Simulation summary

Q: What does DFT-HSE06 give for FeMn₂MoO₆ (R3) (remark: doubtful)?
A: The magnetic moment per atom is 1.0 Bohr magnetons per atom.

Q: What does PBEsol+SOC give for CoIr₂Ni (C2/m)?
A: The magnetic moment per atom is 0.6 Bohr magnetons per atom.

Task: estimate the mBEEF result for CoInNi₂Pd (P3m1).
Answer: magnetic moment per atom 0.6 Bohr magnetons per atom

Q: What does mTASK give for Ba₂LaO₆Ru (R-3) (uniaxial [11-20] strain of +2%) (remark: not the ground state)?
A: The magnetic moment per atom is 0.3 Bohr magnetons per atom.

Experiment gives unstrained VPt3 (Cu3Au type, Pm-3m) a saturation moment per atom of 0.0253 μB (atomically ordered).
Task: estimate the DFT-PBEsol result for VPt3 (Pm-3m) (-1.5% uniaxial strain along [001]).
Answer: magnetic moment per atom 0.3 Bohr magnetons per atom

Task: estimate the rMS-RPBEl result for F₃Ni (R-3c) (fixed PdF₃ cell).
Answer: magnetic moment per atom 0.2 Bohr magnetons per atom

Experiment gives MnPt3 (Pm-3m) a net moment of 1.01 μB/atom (give or take 0.08, on a bulk sample).
Q: What does DFT-r2SCAN give for L12 MnPt₃ (Pm-3m) ((110)-plane biaxial strain: +0.8%)?
A: The magnetic moment per atom is 1.2 Bohr magnetons per atom.

Q: What does DFT-r2SCAN give for Cl₃KV (P6₃/mmc) (remark: not the ground state)?
A: The magnetic moment per atom is 0.6 Bohr magnetons per atom.

Q: What does BLYP give for FeAuF6 (R-3) (-0.8% biaxial strain in the (10-10) plane)?
A: The magnetic moment per atom is 0.4 Bohr magnetons per atom.

Q: What does DFT-HSE06 give for CaMn2Bi2 (I4/mmm) (at 0.5 GPa)?
A: The magnetic moment per atom is 0.0 Bohr magnetons per atom.

Q: What does DFT-PBEsol give for CoRh₄ (C2/m)?
A: The magnetic moment per atom is 0.4 Bohr magnetons per atom.

Task: estimate the DFT (LDA) result for FeMnNi (I4mm) (fixed FePdNi cell).
Answer: magnetic moment per atom 2.0 Bohr magnetons per atom